Calculations on Nb$_2$Ni$_3$Se$_8$ (No. 55) with strained cells' stresses (r2SCAN) yield a longitudinal (P-wave) modulus fed into AMSET of 65 GPa.

With DFT-r2SCAN, we obtain for Ba$_3$TiS$_5$ (No. 140) a ρ of 4.10 g/cc, an energy above the convex hull of competing phases of -6 meV atom⁻¹ and an energy of cohesion of 5.04 eV/atom.

With DFT-r2SCAN, we obtain for Heusler Co2MnSb (Fm-3m) an absorption length at 30.4 nm (TDDFT) of 19.6 nm, an absorption length at 58.4 nm (TDDFT) of 13.6 nm, a reflectivity at 30.4 nm (TDDFT) of 0.43 % and a reflectivity at 58.4 nm (TDDFT) of 10.7 %.

With phonons at Γ and the response to a field (r2SCAN), we obtain for Cu$_2$CdSiSe$_2$S$_2$ (No. 31) (temperature: 600, bands: hse06, carriers: holes, doping: 19) a static permittivity entered in the AMSET transport calculation of 10.0 and an effective polar phonon frequency in energy units of 25 meV.

With DFT-r2SCAN, we obtain for Sc$_4$Hf$_3$O$_{12}$ (No. 2) a lattice thermal conductivity along the most conductive direction at 600 K (BTE, r2SCAN) of 2.15 W/(m·K).

Calculations on Sr$_3$Bi$_2$O (No. 63) with r2SCAN+rVV10 yield a cell volume per atom of 31 Å^3/atom.

Calculations on Sr$_4$Nb$_{25}$O$_{40}$ (No. 10) with r2SCAN, for the best-conducting or the mean polarisation (remark: above a zero of ε1 at 0.65 eV that is too damped to count) yield a lowest plasmon excitation energy (polarization-averaged or polarized along the best-conducting direction) of 12.66 eV.

Calculations on a (211) slab of Y$_4$Ir$_7$Ge$_6$ (No. 229) with DFT-r2SCAN yield a γ$_{surf}$ of 1.8 J/m².

With r2SCAN, quasi-harmonic to first order, we obtain for Gd$_3$Pd$_4$ (No. 148) a direction-averaged linear expansion coefficient α$_L$(300 K) computed with the r2SCAN functional of 12.37 ppm/°C, an average linear thermal expansion coefficient from 300 to 1000 K calculated with r2SCAN of 12.6 ppm/°C, a r2SCAN Grüneisen parameter γ at 300 K of 1.79 and a thermal pressure coefficient αK_T at 300 K calculated with r²SCAN of 3.49 MPa/K.

With r2SCAN+rVV10, we obtain for alpha-mercury sulfide a net magnetic moment μ of 0.0 Bohr magnetons per atom.

With DFT-r2SCAN, we obtain for La$_3$HfSb$_5$ (No. 193) a shear elastic modulus of 35 GPa and a tensile modulus of 90 GPa.

With DFT-r2SCAN, we obtain for a (110) slab of CsInS$_2$ (No. 15) a γ$_{surf}$ of 0.3 J/m².

With DFT-r2SCAN, we obtain for ScMoGe (No. 189) an incompressibility of 142 GPa.

With DFT-r2SCAN, we obtain for dolomite (calcium magnesium carbonate) (temperature: 300) a lattice thermal conductivity along the c axis at 300 K (BTE, r2SCAN) of 6.26 W/(m·K). When it is measured, the thermal conductivity is 4.3 W/(m K) (dolomite, single crystal, along c, 298 K).

Calculations on Cd$_3$Zr$_2$O$_7$ (No. 36) with DFT-r2SCAN yield a net magnetic moment μ of 0.0 Bohr magnetons per atom.

Calculations on Sr$_2$FeTaO$_6$ (No. 14) with DFT-r2SCAN yield a cell volume per atom of 13 Å^3/atom. Experiment gives it a volume of 12.57 Å³/atom (diffraction).